Formula, Symmetry, Case, Method, Remark, Result, lab value
In4SeS3, Pm, +2.4% shear strain between [001] and [010], GGA-PBEsol, -, hole eff. mass (directional harmonic avg.) 0.301 m₀; energy relative to the unstrained structure 0.866 meV/atom; tangential stress 0.527 GPa, -
Ta4AlTe8, F-43m, -, SevenNet-l3i5 (machine-learned potential), without LO-TO splitting, highest Γ-point phonon frequency 278 cm^-1, -
hexagonal GeMnPt, "P63/mmc, No. 194", non-spin-polarized, GGA-PBEsol, doubtful: it includes the strain energy of another functional's geometry, ΔE vs. FM start 798.2 meV per Mn atom, -
tetragonal Fe3Ni5Zn2, "P4/mmm, No. 123", -0.75% isotropic strain within the (001) plane, PET-OMat-S (machine-learned potential), -, mean atomic volume 11.5 A^3/atom, -
monoclinic Al2B3GaN6, "Cm, No. 8", uniaxial strain ∥ [100]: +3%, GGA-PBEsol, -, length of lattice vector a 10.89 angstrom; unit cell dimension b 2.812 angstrom; cell parameter along the c axis 6.802 angstrom; volumetric mass density 3.979 g cm⁻³; average nearest-neighbor distance ⟨dNN⟩ 1.667 angstrom; d_min(Ga–first shell) 1.848 angstrom, -
rhombohedral CdPbSTe, "R3m, No. 160", -, PET-OMat-S (machine-learned potential), -, bulk elastic modulus 34 GPa, -
orthorhombic B2CoMnNi2, "Fmm2, No. 42", -, GGA-PBEsol, -, length of lattice vector a 4.127 angstrom; unit cell dimension b 7.165 angstrom; cell parameter along the c axis 6.944 angstrom; volumetric mass density 8.181 g cm⁻³; average nearest-neighbor distance ⟨dNN⟩ 2.104 angstrom, -
rutile O2W, -, -, GGA-PBE, -, volumetric mass density 10.56 g cm⁻³; average nearest-neighbor distance ⟨dNN⟩ 1.985 angstrom; length of lattice vector a 5.007 angstrom; cell parameter along the c axis 2.709 angstrom; average distance from the W site to its 6 nearest neighbors 2.037 angstrom, "O2W (δ, P21/c): density 10.82 g/cm³ (theoretical (X-ray) density)"
cubic Cd4SeTe3, "P-43m, No. 215", "+3% (111) biaxial strain, out-of-plane dimension fixed", Stillinger-Weber (force field), -, energy relative to the unstrained structure 18.59 meV/atom; average in-plane stress (tensile positive) 2.908 GPa, -
monoclinic S2Se2SnZr, "P2/m, No. 10", -, PBE+D3(BJ), -, mean atomic volume 23.7 A^3/atom, -
WGeO4, Pnna, +1% biaxial strain in the (010) plane, GGA-PBE, -, mean atomic volume 13.9 A^3/atom, -
orthorhombic GeHf3O8, "Amm2, No. 38", -, GGA-PBE, -, volumetric mass density 9.094 g cm⁻³; length of lattice vector a 3.607 angstrom; unit cell dimension b 6.945 angstrom; cell parameter along the c axis 10.73 angstrom, -
Rh, -, -, AM05, -, mean atomic volume 13.5 A^3/atom, volume 13.75 Å³/atom (diffraction)
rhombohedral F12LiNaSb2, "R-3m, No. 166", +0.8% isotropic strain within the (10-10) plane, GGA-PBE, doubtful, hole eff. mass (directional harmonic avg.) 4.591 m₀, -
hexagonal MoReS4, "P-6m2, No. 187", -, GGA-PBE, -, total magnetic moment per atom 0.07 μ_B/atom, -
orthorhombic Hg2SSe, "Pmc21, No. 26", -, GGA-PBEsol, -, volumetric mass density 7.807 g cm⁻³; average nearest-neighbor distance ⟨dNN⟩ 2.580 angstrom, -